Compound	Space group	Case	Functional	Remark	Result	observed
PbSiGe₂	R3m, rhombohedral	neutral vacancy on the lead sublattice, relative to the pure elements, supercell of 28 atoms	PET-OMAD-S (machine-learned potential)	-	formation energy 0.5 eV	-
TaW₃	R3̄m, rhombohedral	-	PET-OMAD-S (machine-learned potential)	-	formation energy -0.1 eV per atom	-
Cd₂AsCl(112̄0)	P3m1, trigonal	8.9 Å thin film	HSE06	-	electron affinity 4.1 eV	-
anatase TiO2	I41/amd	-	rigid-ion Morse (force field)	-	volume 11 Å³ per atom	volume = 11.37 Å³/atom (298 K, diffraction)
vacancy-ordered double perovskite Rb₂SnBr₆(1 1 1)	-	12.7 Å thin film	HSE06	-	electron affinity 4.7 eV	-
TiMoNi₄(1 1 0)	C2/m, monoclinic	5.0 Å thin film	PBEsol	-	work function 4.5 eV	-
wurtzite BN(112̄0)	-	8.9 Å thin film	HSE06	-	electron affinity 2.3 eV	BN (cubic, F-43m): electron affinity = -0.3 eV
KNbO₃	Pm, monoclinic	neutral interstitial hydrogen atom, supercell of 30 atoms	PBEsol	doubtful: a reported test of magnetic order or of stability may not show what is said of it	largest shift of a host atom 0.161 Å	-